With DFT-PBEsol, we obtain for chalcopyrite magnesium silicon diphosphide in I$\bar{4}$2d, no. 122 (uniaxial [001] strain of +0.8%) (remark: without LO-TO splitting) a top zone-centre optical mode of 478 cm-1.
Calculations on cubic diamond (carbon) (biaxial ε$_∥$ = +0.5%, (111) plane) with AIREBO (force field) (remark: without LO-TO splitting) yield a top zone-centre optical mode of 1625 cm-1. When unstrained C (diamond, Fd-3m) is measured, the highest zone-centre phonon is 1331 cm⁻¹ (Raman).
Calculations on HgCuLiI$_4$ in P222, no. 16 with MACE-MPA-0 (machine-learned potential) (remark: without LO-TO splitting) yield a top zone-centre optical mode of 257 cm-1.
Calculations on Zn$_3$HgS$_4$ in P$\bar{4}$m2, no. 115 (biaxial ε$_∥$ = -1.2%, (001) plane) with Stillinger-Weber (force field) (remark: without LO-TO splitting) yield a top zone-centre optical mode of 464 cm-1.
Calculations on ZnMg$_3$O$_4$ in Pm$\bar{3}$m, no. 221 (biaxial ε$_∥$ = -1%, (001) plane) with PET-OMat-S (machine-learned potential) (remark: without LO-TO splitting) yield a top zone-centre optical mode of 524 cm-1.
Calculations on GeSnO4 in P21/c (+1.6% biaxial strain in the (001) plane) with DFT-r2SCAN (remark: without LO-TO splitting) yield a top zone-centre optical mode of 776 cm-1.
With PET-OMat-S (machine-learned potential), we obtain for ScAl2N3 in P3m1 (remark: without LO-TO splitting) a top zone-centre optical mode of 755 cm-1.
With rev-vdW-DF2, we obtain for pyrochroite H$_2$MnO$_2$ in P$\bar{3}$m1, no. 164 (remark: not the ground state; without LO-TO splitting) a top zone-centre optical mode of 3607 cm-1. Experimentally, H2MnO2 (P-3m1) has a highest zone-centre phonon of 3625 cm⁻¹ (powder, 295 K, infrared absorption).